First-principles data

Zr4SnPN2 (P-6m2); HISS; calculated band gap 0.00 eV
RbBiCl3F (Cm); AM05; hole effective mass (harmonic mean over directions) 1.995 m_e
Na3TaSeS3 (Cm); DFT (r2SCAN); static dielectric constant κ 5.8
TeSe2 (Cmmm); DFT (r2SCAN) (remark: doubtful: it includes the strain energy of another functional's geometry); ΔEf 0.09 eV/atom
In4NP2As (Pmm2); r2SCAN+rVV10+SOC; ΔEf -0.19 eV/atom
Cd4SSe3 (R3m); MACE-MPA-0 (machine-learned potential); mean atomic volume 29.2 Å³/atom
Ga2AlP2Bi (I-4m2); PET-OMAD-S (machine-learned potential); ΔEf -0.23 eV/atom
TiNiSi4 (R-3m); r2SCAN+rVV10; mean atomic volume 14.5 Å³/atom
AlB4N5 (I-4), biaxially strained by +4.5% in the (001) plane, cell otherwise fixed; GFN1-xTB (tight binding); energy difference ΔE with respect to the unstrained lattice 55.32 meV/atom; average of the two in-plane principal stresses (tension taken as positive) 25.99 GPa
Ti5Cu (Cmmm); hybrid DFT (HSE06) (remark: without LO-TO splitting); maximum zone-center phonon frequency (no LO-TO splitting) 291 cm-1
Ta2VGeSi5 (C2); DFT (PBEsol); lowest Γ-point phonon frequency excluding acoustic modes (imaginary reported as negative) 110.6 cm-1; total EPC strength λ 0.392; electronic mean free path at T = 300 K 5.794 nm
WC-type NbN, [11-20] axis strained uniaxially by -2%; PET-OMat-S (machine-learned potential); mean atomic volume 11.0 Å³/atom [expt.: unstrained NbN (P-6m2): volume 10.44 Å³/atom (diffraction)]